crystal & space group & case & method & remark & calculated smallest direct gap [eV] & measured \\
\hline
ordered Zr$_{0.5}$Ti$_{0.5}$O$_{2}$ & I-4m2 & - & GW (G0W0 from PBE) & - & 4.158 & Zr0.5Ti0.5O2 (alloy, Pbcn): band gap = 3.65 eV (diffuse reflectance at room temperature) \\
HfZnO3 & R32 & +0.75% uniaxial strain along [0001] & DFT-HSE06 & - & 5.422 & - \\
TiSnS4 & P-3m1 & +2.4% biaxial strain in the (0001) plane & LDA+SOC & doubtful: the gap is so narrow that the bands may be crossed or inverted & 0.213 & - \\
RbAlSiO4 & P63 & +1.5% uniaxial strain along [11-20] & DFT-PBE & - & 4.525 & - \\